Calculated properties

Cu3Al (space group #139) was studied in PET-OMat-S (machine-learned potential), where its average volume per atom equals 12 Å³/atom.
Ge3Si2C (space group #119) (external pressure of 5 GPa) was studied in DFT (r2SCAN), where its average volume per atom equals 17 Å³/atom.
Within DFT (r2SCAN), Cs2PbF6 (space group #164) (external pressure of 6 GPa) is found to have an average volume per atom of 17 Å³/atom.
Within DFT (PBEsol), Nb2Mo3 (space group C2/m) is found to have an average volume per atom of 16 Å³/atom.
Within DFT (r2SCAN), Sc2InGaN4 (space group #10) is found to have an average volume per atom of 11 Å³/atom.
Within DFT-LDA, ZrSnO4 (space group #65) (external pressure of 8 GPa) is found to have an average volume per atom of 12 Å³/atom.
Within HSEsol, Sn11C (space group #156) is found to have an average volume per atom of 31 Å³/atom.
Within DFT (PBEsol), Ag2ZnSiSe2S2 (space group #5) is found to have an average volume per atom of 22 Å³/atom.
rhombohedral Sb (space group R-3m) (+3% biaxial strain in the (10-10) plane) was studied in hybrid DFT (HSE06), where its average volume per atom equals 32 Å³/atom. Experiment gives unstrained Sb (R-3m) a volume of 29.96 Å³/atom (4 K, diffraction).
Pb5C2Ge2Sn (space group R3m) was studied in r2SCAN+SOC, where its average volume per atom equals 26 Å³/atom.
Within PET-MAD-S 1.6+D3(BJ) (machine-learned potential), In6PAs5 (space group #156) is found to have an average volume per atom of 28 Å³/atom.
Within HSE06+D3, Al3As3Si3Se2S (space group P31m) is found to have an average volume per atom of 24 Å³/atom.